{"formula": "Ni3Co", "sg": "R-3m", "case": "biaxially strained by +2.4% in the (0001) plane", "xc": "HSE", "calculated bandgap [eV]": 0.00}
{"formula": "h-BN", "sg": "P63/mmc", "case": "+1.5% shear strain between [0001] and [1-100]", "xc": "rev-vdW-DF2", "remark": "doubtful: the differences between the cells may be largely numerical noise or rounding", "lowest zone-centre optic mode frequency (negative when imaginary) [cm^-1]": 81.74}
{"formula": "molybdenum dinitride", "sg": "P-6m2", "xc": "WC", "calculated min. direct gap [eV]": 1.237}
{"formula": "Sn2Cd2S3Se", "sg": "Cm", "xc": "GGA-PBEsol", "bulk modulus K [GPa]": 65}
{"formula": "Ta2Ba3O8", "sg": "R-3m", "xc": "DFT-LDA", "formation energy [eV/atom]": -3.48}
{"formula": "monoclinic arsenic triselenide", "case": "biaxially strained by +2.25% in the (010) plane", "xc": "r²SCAN+D3(BJ)", "cell volume per atom [Å3/atom]": 27.1, "experiment": "unstrained As2Se3 (P21/c): volume 25.93 Å³/atom (diffraction)"}
{"formula": "Al3PtLa2CaGe2", "sg": "Amm2", "xc": "PET-OMat-S (machine-learned potential)", "bulk modulus K [GPa]": 71}
{"formula": "Sn2GeSi2", "sg": "R-3m", "case": "-0.8% biaxial strain in the (0001) plane", "xc": "r²SCAN", "cell volume per atom [Å3/atom]": 25.9}
{"formula": "rutile tin dioxide", "sg": "P4_2/mnm", "case": "under 4.5 GPa pressure", "xc": "r²SCAN0", "calculated min. direct gap [eV]": 4.609, "experiment": "SnO2 (P42/mnm) at ambient pressure: band gap 3.5 eV (approximate)"}
{"formula": "Al4NP2Sb", "sg": "P-4m2", "case": "biaxially strained by -0.8% in the (110) plane", "xc": "HSE", "strain perpendicular to the (110) plane [%]": 0.635}
{"formula": "Sn4Rh4CaSr", "sg": "Cmmm", "case": "+3% strain applied along the [001] axis", "xc": "GGA-PBEsol", "lowest zone-centre optic mode frequency (negative when imaginary) [cm^-1]": 51.98}
{"formula": "Al2AgSc3", "sg": "P4/mmm", "xc": "r²SCAN+rVV10", "remark": "doubtful", "electronic DOS in a window of about ±0.2 eV centered on the Fermi energy [states/eV per atom]": 0.588}